Simulation summary

According to r2SCAN+rVV10, In2GeSe4 [C2/m] has a calculated electronic band gap of 0.27 eV.

At the r2SCAN+rVV10 level, Cu₂InGaTe₄ (copper indium gallium telluride) [#121] shows a calculated electronic band gap of 0.29 eV. Experimentally, Cu2InGaTe4 (alloy, I-42d) has a band gap of 1.27 eV (film, optical absorption).

At the r2SCAN+rVV10 level, Tl2HgGeTe4 [I-42m] shows a calculated electronic band gap of 0.15 eV.

According to r²SCAN, α-SrGeP₂O₈ has a calculated electronic band gap of 5.30 eV.